Simulation summary

Compound & Symmetry & measured & Theory & Volume [A^3/atom] \\
\hline
tetragonal CsPb2Br5 & - & - & rVV10 & 34 \\
Eu1 K2 Se5 Si1 & P21/c & volume = 28.44 Å³/atom (171 K, diffraction) & HSE06 & 29 \\
cubic BaSnO3 & Pm-3m & volume = 13.87 Å³/atom (diffraction) & r2SCAN & 14 \\
chalcopyrite AGSe & - & volume = 24.42 Å³/atom (diffraction) & OFR2 & 24 \\
strontium digermanide & P-3m1 & volume = 25.11 Å³/atom (diffraction) & revPBE+D3 & 25 \\
AlB2-type MgB2 & P6/mmm & volume = 9.68 Å³/atom (diffraction) & r2SCANh & 10 \\
NaCl-type thulium arsenide & - & volume = 23.28 Å³/atom (diffraction) & PBE+D3 & 23 \\
rocksalt cesium hydride & Fm-3m & volume = 32.40 Å³/atom (diffraction) & r2SCAN & 33 \\